Compound	Symmetry	System	Theory	Remark	Result	measured
GaAlPN	#115	-	GGA-PBEsol	without LO-TO splitting	highest-frequency Γ mode without LO–TO splitting 578 cm⁻¹	-
Y6C3Se2S	#12	-	r²SCAN	-	shortest Se nearest-neighbour distance 2.898 Å; longest Se–neighbour distance in the first coordination sphere 2.905 Å	-
Zr2CB	#99	-	SCAN	doubtful: it includes the strain energy of another functional's geometry	formation energy per atom -0.73 eV atom⁻¹	-
Ba2Cu2Cd2S5	C2/m	+2% uniaxial strain along [001]	r²SCAN	-	E(ε) − E(0) 1.533 meV/atom; axial stress under uniaxial loading (tensile positive) 0.993 GPa	-
CaGaN	#129	-	PET-OMAD-S (machine-learned potential)	-	mean atomic volume 15.5 Å^3/atom	volume 16.05 Å³/atom (diffraction)
Ba2Ga4Te3Se5	#6	-	LDA	-	mean atomic volume 29.3 Å^3/atom	-
CaPb2SnTe4	#10	under uniaxial strain of +1.2% in the [001] direction	HSE	-	mean atomic volume 33.8 Å^3/atom	-
RbKCd2Sb2	#164	-	HSE12	-	calculated band gap 0.97 eV	-
Ag2Cu4AsPS8	#6	-	mBJ	-	electron effective mass 0.44 m0	-
Na2LiInBr4Cl2	P1	-	PET-MAD-S 1.6 (machine-learned potential)	-	G_VRH 7.96 GPa; isotropic Young's modulus in the Voigt–Reuss–Hill (VRH) scheme 20.20 GPa; highest zone-center phonon frequency of the computed cell 257.6 cm⁻¹; Na2LiInBr6–Na2LiInCl6 mixing energy (R3 endmembers as reference) -0.559 meV/atom; polycrystalline Poisson's ratio ν (Hill average) 0.269; polycrystalline longitudinal elastic wave velocity vl 2.754 km/s	-
Zr2NbCo2	#71	-	HSE	-	calculated band gap 0.00 eV	-
YScSi	#139	-	GGA-PBEsol	-	D_calc 4.058 g cm⁻³; average nearest-neighbour interatomic distance 2.897 Å; cell length a 4.167 Å; c 15.26 Å; mean distance d_avg of the 5 nearest atoms from the Y site 3.026 Å	-
TaAgCu4	#216	-	SevenNet-l3i5 (machine-learned potential)	-	polycrystalline longitudinal elastic wave velocity vl 4.428 km/s; transverse wave speed cT in a polycrystalline solid 1.933 km/s; θD from the mean sound velocity 272.2 K	-
TiTa3Nb4	#123	-	GGA-PBEsol	-	elastic stiffness c33 245.6 GPa; elastic stiffness c44 39.23 GPa; polycrystalline Poisson's ratio ν (Hill average) 0.392; polycrystalline longitudinal elastic wave velocity vl 4.550 km/s; transverse wave speed cT in a polycrystalline solid 1.916 km/s; θD from the mean sound velocity 248.7 K	-
Ba4PbO5	#79	+1% (001) biaxial strain	GW (G₀W₀@HSE06)	-	calculated lowest direct bandgap 4.093 eV	-
Cu3Ir4Pb2	#164	-	MACE-MPA-0 (machine-learned potential)	-	mean atomic volume 15.7 Å^3/atom	-
MgFeNi2C	#123	-	PBEsol+SOC	-	density of states N(E) averaged over approximately EF ± 0.2 eV 0.504 states/eV per atom; largest atomic spin magnetic moment 0.385 μB; maximum absolute site-resolved orbital moment m_orb 0.036 μB	-
Ti5Ru3	P4/mmm	-	r²SCAN	-	formation energy per atom -0.65 eV atom⁻¹	-
KCdSbI5Br	#1	-	r²SCAN	-	electron effective mass 0.93 m0	-
Zr3Pd4Sb4	#121	-	PET-OMAD-S (machine-learned potential)	-	min. optical phonon freq. at Γ (imag. as negative) 85.16 cm⁻¹	-
HgO	P3221	+1.5% biaxial strain in the (11-20) plane	BLYP+D3(BJ)	-	E(ε) − E(0) 1.512 meV/atom; mean in-plane stress σ∥ (positive = tensile) 0.928 GPa	-
YAg2Si2	#139	-	vdW-DF3-opt1	-	mean atomic volume 18.1 Å^3/atom	-
Sc3Ti3In2	#38	-	HSE	-	calculated band gap 0.00 eV	-
Cs2H2FCl3	#42	-	G0W0+BSE	-	binding energy E_bind of the lowest momentum-direct exciton 1.062 eV; optical gap (lowest bright exciton) 6.730 eV; n(589 nm) with excitonic effects 1.571	-